First-principles data

gaseous TiF2, name: titanium difluoride by binary-encounter-Bethe (BEB) theory on Hartree-Fock orbitals with an ωB97M-V threshold (remark: not checked against measurements; Hartree-Fock's electronic state may differ from DFT's) -> total electron impact ionisation cross-section at 70 eV 4.93 Å², total electron impact ionisation cross-section at 100 eV 5.22 Å², total electron impact ionisation cross-section at 200 eV 4.74 Å², total electron impact ionisation cross-section at 500 eV 3.12 Å², total electron impact ionisation cross-section at 1000 eV 1.99 Å²
rutile SnO2 [P42/mnm], Mg on Sn's site, in its lowest form at each charge by DD-r²SCAN (remark: the supercell may bias an open shell's anisotropy; not checked against measurements) -> linear strain dependence of the formation energy under in-plane biaxial tension on (001), defect charge -1, Fermi level pinned at the valence band edge -62 meV/%, formation energy change per unit tensile strain under [100] uniaxial stress, q = -1, E_F at the valence band maximum -12 meV/%
pair of neutral Ne and In atoms in vacuum, most stable electronic state found, E = 0 for the dissociated atoms by scalar-relativistic MP2 (remark: not checked against measurements) -> potential energy of interaction with the atoms 0.2 Å apart 9002.8 eV, potential energy of interaction with the atoms 0.25 Å apart 5537.5 eV, potential energy of interaction with the atoms 0.3 Å apart 3638.8 eV, potential energy of interaction with the atoms 0.35 Å apart 2532.9 eV, potential energy of interaction with the atoms 0.4 Å apart 1825.4 eV, potential energy of interaction with the atoms 0.45 Å apart 1327.1 eV
bare monoclinic HfO2(-111), ligand transfer O* + SO2Cl2 → O-SO2Cl* + Cl*, which hands Cl to a top Hf atom (originally bonded to 6 O), 1.31 nm² cell by transition-state theory on HSE06-D3(BJ)//r²SCAN+rVV10 (remark: not checked against measurements; the barrier may be largely the molecule's release from another site; the ligand ends on another atom) -> log10(k/s⁻¹) from the adsorbed state at 150 °C 8.0, log10(k/s⁻¹) from the adsorbed state at 250 °C 8.8, log10(k/s⁻¹) from the adsorbed state at 350 °C 9.4
α-quartz SiO2 [P3221], interstitial Li, charge 0, spin 1/2, about C1 symmetry, nucleus: Si with 4 O at 1.65 to 1.76 Å, with the most spin by HSE06 (remark: this charge is never the stable one; its structure isn't quite that of the measured centre; the isotropic part lacks core polarization) -> smallest-magnitude principal value of the ²⁹Si hyperfine tensor -988 MHz, ²⁹Si hyperfine parameter A_2 (principal values ordered by magnitude) -995 MHz, largest-magnitude principal component of A(²⁹Si) -1110 MHz
the reaction CH3CH2C* → CH3CHC* + H* on Rh(111) by harmonic transition-state theory on rev-vdW-DF2 (remark: this method missed its lab check on barriers) -> log10 of the forward rate constant in s⁻¹ at 200 °C 6.1, log10 of the forward rate constant in s⁻¹ at 300 °C 7.3, log10 of the forward rate constant in s⁻¹ at 400 °C 8.1, base-10 logarithm of the per-site reverse rate constant in s⁻¹ at 300 °C and unit coverages 7.3
reaction of [PtCl(OH)₅]²⁻ with Cl⁻ and H⁺ in water to give [PtCl₂(OH)₄]²⁻ and H₂O by DLPNO-CCSD(T)/CBS//B3LYP-D4 plus ωB97M-V/SMD solvation with no outer waters and a literature proton hydration energy (remark: not checked against measurements, and ωB97M-V/SMD's mean absolute error on binding constants is 8.1 log units) -> log10 equilibrium constant (25 °C) 17.0
amorphous In-Ga-Zn-O (In:Ga:Zn = 2:1:1), O atom (bonded to 2 In, 1 Ga and 1 Zn; 2.83 Å from the defect) at interstitial H (charge -1; as H on metal; nearest metals Zn at 1.6 Å, In at 1.8 Å, In at 3.2 Å, In at 3.4 Å and Ga at 3.5 Å) by HSE06 on r²SCAN geometries (remark: such values missed their lab check; a learned potential made the glass; usually not the lowest form at this charge; includes a lasting rearrangement of the glass; the sign means little, as η is near 1) -> C_Q (e²qQ/h) of ¹⁷O -3.10 MHz
hfac* → CF₂C(O)CHC(CF₃)O* + F* on the Cu(111) surface, hfac: hexafluoroacetylacetonate by optB88-vdW//rev-vdW-DF2 (remark: not checked against measurements) -> ΔE of reaction with adsorbates at infinite separation 0.12 eV
Re on Mo's site beside a vacancy of S in free-standing monolayer 2H-MoS2 by HSE06 (remark: a hybrid suits the metal reservoir poorly; not checked against measurements) -> formation energy when neutral (from hcp Re, bcc Mo and α-S) 3.85 eV
amorphous Si₃N₄ with surface densities of 4.3 NH₂ and 4.3 NH per nm², reaction C4H7O2* + H* → nPrCOOH at a full inhibitor layer of butanoic acid (bound by nPrCOOH + NH2* → C4H7O2* + NH3; 4.3 per nm²), simulation cell cross-section 1.16 nm² by r²SCAN+rVV10 (remark: one patch of a glass that a learned potential made; the slab has a lower form) -> d_TS(H–O) of the bond formed in the reaction 1.13 Å, N–H separation at the saddle point for the bond that breaks 1.60 Å, O–Si separation at the saddle point for the bond that breaks 3.28 Å, minimum possible magnitude of the transition state's imaginary frequency 1049 cm-1
gas-phase dissociative ionization e⁻ + SnH3(NHMe) → SnH2(NHMe)⁺ + H + 2 e⁻ by CCSD(T)//ωB97X-D3(BJ) (remark: not checked against measurements) -> thermodynamic threshold energy at 0 K 9.77 eV
bare W(110), reaction Ru(tmm)(CO)3 → C7H5O3Ru* + H* (by C-H scission; Ru(tmm)(CO)3 = tricarbonyl(trimethylenemethane)ruthenium), 1.13 nm² cell by r²SCAN+rVV10 (remark: not checked against measurements) -> ΔE, separated reactants → adsorbed products -6.82 eV
amorphous Al₂O₃ with 7.2×10¹⁴ OH/cm², HfCl4 adsorbed on a full inhibitor layer of butylphosphonic acid (bound by BuPO3H2 + OH* → PC4H10O3* + H2O; 5.4 per nm²), less one molecule per cell,, A = 1.11 nm², P = 10 Pa by transition-state theory on ωB97M-V//r²SCAN+rVV10 (remark: not checked against measurements; it binds more strongly between the inhibitors; one patch of a glass that a learned potential made; rates may be too high at low temperature; the reference layer relaxed to a lower form; the slab has a lower form; with estimated vibrations) -> log10(equilibrium coverage) of the molecularly adsorbed species at 250 °C, as a fraction of sites and with reactions neglected -4.0
low-density amorphous InGaZnO₄ (5.24 g/cm³), Ga atom (bonded to 4 O; 3.03 Å from the defect) at interstitial H (charge +1; as a hydroxyl; nearest metals In at 2.6 Å, In at 2.7 Å, Ga at 3.0 Å, Ga at 3.1 Å and Zn at 3.1 Å) by r2SCAN (remark: such values missed their lab check; a learned potential made the glass) -> ⁷¹Ga quadrupole coupling C_Q (eQV_zz/h) -15.5 MHz, quadrupole asymmetry parameter η 0.63
wurtzite GaN with Lu on 41.7% of the cation sites, stress-free, one quasi-random Ga28Lu20N48 cell, uniform polarization reversal through the layered hexagonal structure by LDA (remark: the same calculation in r2SCAN+rVV10 missed its lab check; real films switch at far lower fields) -> intrinsic coercive field from the maximum slope of the switching path, forward 16.4 MV/cm, intrinsic E_c from the steepest slope of the path (backward) 17.7 MV/cm
LaPd₂Al₂ [P4/nmm] by r2SCAN -> a 4.427 Å, cell length c 10.073 Å [measured: a = 4.439, c = 9.915 Å (tetragonal CaBe2Ge2 type, powder X-ray diffraction)]
XeF₂ on Ge(100)-(2×1) with each dimer atom capped by a single Cl, coverage 0.78 per nm², reacted: split into Xe (unbound) and 2 × F (on Ge), 2 Xe-F bonds opened by RPBE-D3//r²SCAN+rVV10 (remark: not checked against measurements; other products may be lower) -> energy change on reactive adsorption of the gas-phase molecule (negative if exothermic) -4.49 eV
CHC(ads) on NiSi(111), mixed Ni–Si termination, cell cross-section 1.16 nm^2 by rev-vdW-DF2 (remark: the surface itself rearranges; at best metastable in rev-vdW-DF2) -> work function Φ at 8.6 nm⁻² 3.70 eV, average QTAIM (Bader) charge per adsorbate at 8.6 nm⁻² -1.67 e
wurtzite AlN [P6₃mc], V_Al–O_N complex, charge 0, spin 1, about Cs symmetry, nucleus: Al with 4 N at 1.82 to 1.92 Å, 3.14 Å from the atom with the most spin, mean of 2 alike by DD-PBE0 on HSE06 geometries -> quadrupole coupling constant C_Q(²⁷Al) -6.60 MHz, integrated spin magnetization in the atom's Voronoi volume -0.003 electrons
AlSb [F4̄3m], As substituting for Al at an intrinsic stacking fault (ISF) on (111), in the q = 0 charge state by PBEsol on rescaled r²SCAN geometries (VASP) (remark: not checked against measurements) -> E_seg at the site nearest the fault plane, negative for binding -0.129 eV
single Ru adatom on the Mo(110) surface whose outermost layer is one-quarter Sn by r²SCAN+rVV10 (remark: the added element's arrangement is assumed) -> distance to the closest Mo atom at the energetically most favorable site 2.41 Å, height above the topmost atom of the clean surface at the most stable adsorption site 1.19 Å, Bader partial charge at the energetically preferred site -0.56 e, absolute value of the Hirshfeld-projected spin moment on the adatom, most stable site 0.49 μ_B
amorphous In-Ga-Zn oxide (In:Ga:Zn = 3:1:2), O atom (bonded to 1 In, 1 Ga and 2 Zn; 2.61 Å from the defect) at interstitial H (charge -1; as H on metal; nearest metals In at 1.7 Å, Ga at 1.9 Å, Zn at 2.9 Å, Ga at 3.0 Å and Ga at 3.2 Å) by LAK on r²SCAN geometries (remark: such values missed their lab check; a learned potential made the glass; usually not the lowest form at this charge) -> C_Q (e²qQ/h) of ¹⁷O -2.80 MHz
first-order saddle point for formation of BBr₂ and HBr from BBr₃ and atomic H via gas-phase abstraction, reaction path with spin multiplicity 2 by ωB97X-D3(BJ) -> length of the breaking B–Br bond 1.99 Å, B-Br Mayer bond order (breaking bond) 1.08, incipient H–Br bond distance 1.54 Å, forming-bond H-Br Mayer BO 0.70
gaseous CoI(CO), name: carbonyliodocobalt by r²SCAN-D4//ωB97X-D3(BJ) (remark: not checked against measurements; a ground state's spin is unsure) -> adiabatic ionization energy (AIE) 8.62 eV
gas-phase reaction La(NEt2)3 → LaH(NEt2)2 + EtN=CHMe by ωB97M(2)//PBE0-D3(BJ) (remark: not checked against measurements; the saddle lies below the separated products) -> one-step enthalpy of the transition state relative to the reactants at 298 K 91.2 kJ mol⁻¹
amorphous In-Ga-Zn-O (In:Ga:Zn = 1:1:4), 17 O atoms (those within 4 Å of the defect) at an O vacancy holding two H (charge 0; as two H on metals; the missing O was bonded to 1 Ga and 2 Zn; nearest metals Zn at 1.8 Å, Zn at 1.9 Å, Ga at 2.4 Å, Zn at 3.3 Å and Ga at 3.3 Å) by r2SCAN (remark: not checked against measurements; a learned potential made the glass) -> average initial-state O 1s BE shift vs. the same atoms in the defect-free cell 0.01 eV
wz-GaN:Mg,Si with 16.7% Mg and 16.7% Si as percentages of all cation sites, (0001) film, ε_xx = ε_yy = -2%, single SQS cell (Ga₃₂Mg₈Si₈N₄₈) by r2SCAN (remark: not checked against measurements) -> longitudinal acoustic velocity along c (open circuit) 8.71 km s⁻¹
dissociation of adsorbed Ta(C₂H₅)(CH₃)₃Cl into Ta(C₂H₄)(CH₃)₃Cl* and H* on Al-terminated Al₃Ta(110) by optB88-vdW//rev-vdW-DF2 (remark: this method puts whole depositions too far uphill) -> ΔE of reaction with adsorbates at infinite separation 0.45 eV
amorphous In-Ga-Zn-O (In:Ga:Zn = 5:1:3), O atom (bonded to 2 In and 1 Ga; 3.79 Å from the defect) at interstitial H (charge +1; as a hydroxyl; nearest metals Zn at 2.4 Å, In at 2.7 Å, In at 2.9 Å, In at 2.9 Å and In at 2.9 Å) by HSE06 on r²SCAN geometries (remark: such values missed their lab check; a learned potential made the glass; includes a lasting rearrangement of the glass) -> C_Q (e²qQ/h) of ¹⁷O 5.13 MHz
clean TiN(100) surface, MoCl5 adsorbed on a full inhibitor layer of 1,3-dimethylimidazol-2-ylidene (bound by IMe → C5H7N2* + ½ H2; 3.4 per nm²), less one molecule per cell,, A = 1.78 nm², P = 10 Pa by transition-state theory on optB88-vdW//r²SCAN+rVV10 (remark: not checked against measurements; its electronic state is in doubt; with estimated vibrations) -> log10(equilibrium coverage) of the molecularly adsorbed species at 400 °C, as a fraction of sites and with reactions neglected 0.0
Sb4 cluster on Ti(0001), most stable 3D or vertical isomer by PBEsol (remark: the program warned about an electronic state; the slab's magnetism may be an artefact) -> minimum intra-cluster Sb-Sb bond length 2.65 Å, shortest adsorbate–Ti(surface) distance 2.71 Å, cluster net spin magnetic moment from Hirshfeld analysis 0.0 μ_B, binding energy of the cluster to the surface, relative to the free cluster in the same frozen geometry (positive if bound) 7.68 eV